DFT results

When gold replacing platinum (6-fold site) in jacutingaite (Pt₂HgSe₃) (25% Au) is calculated with SCAN, the density of states within about 0.4 eV of the Fermi energy is 0.244 states/eV per atom.
We ran PET-OMat-S (machine-learned potential) on a neutral phosphorus vacancy defect in AlB₃P₂Sb₂ (Cmm2) (32-atom cell, from the pure elements) and found that its formation energy E_f is 0.54 eV.
We ran DFT (PBE) on Y2TeO6 (R-3) (remark: doubtful: it includes the strain energy of another functional's geometry) and found that its formation enthalpy is -2.27 eV per atom.
We ran PBE+D3(BJ) on Sn₂GeS₃Se₃ (P31m) and found that its G_Hill is 21.35 GPa, its Hill-averaged Young's modulus is 53.49 GPa, its largest normal-mode wavenumber at the simulation cell's Brillouin-zone center is 322.1 cm^-1, its ΔE_mix vs. P3m1 GeSSe and P3m1 SnSSe is 12.54 meV atom⁻¹ and its νH is 0.253.
We ran MACE-MPA-0+D3(BJ) (machine-learned potential) on a two-dimensional (2D) nanosheet of 2H-SnS₂ (4 layers) and found that its energy of cleavage is 0.35 J/m².
When Ge substituting for Sn (3-fold site) in MgAu2PbSn2 (R3m) (7.14% Ge) is calculated with DFT-LDA, the density of states within about 0.4 eV of the Fermi energy is 0.389 states/eV per atom.
When Co substituting for Fe in Heusler TiFe2Sn (Fm-3m) (25% Co) is calculated with rSCAN (remark: doubtful: the average over energy may be far from the value at the Fermi level itself, and can even change the other way), the spin polarisation in the vicinity of the Fermi level is -30.92 %.
In the lab, ScN (Fm-3m) shows a volume of 11.39 Å³/atom (diffraction). We ran MACE-MPA-0 (machine-learned potential) on zinc-blende ScN and found that its volume per atom is 14.7 Å³/atom.
We ran PBEsol+D3(BJ) on N substituting for O (next to 3 Al and 1 Ga) in beta-GaAlO3 (C2/m) (5.56% N) and found that its total spin magnetic moment of the cell is 1 μ_B and its largest on-site spin moment is 0.532 μ_B.
When a neutral In-on-As antisite (site 5 of 6) in In5AlAs6 (P1) (24-atom cell, from the pure elements) is calculated with DFT (PBEsol) (remark: doubtful: it includes the strain energy of another functional's geometry), the formation energy E_f is 1.93 eV.
We ran SevenNet-l3i5 (machine-learned potential) on a two-dimensional (2D) nanosheet of Sn₄S₄Te₃Se (remark: doubtful: the cell and its end members may not have kept one structure) and found that its alloy formation energy referenced to the corresponding SnSSe and SnSTe sheets is 1.064 meV atom⁻¹.
We ran PBE+D3(BJ) on a neutral niobium-on-tungsten antisite defect (site 2 of 2) in NbW₂MoS₈ (P3m1) (36-atom cell) and found that its density of states within about 0.4 eV of the Fermi energy is 0.265 states/eV per atom.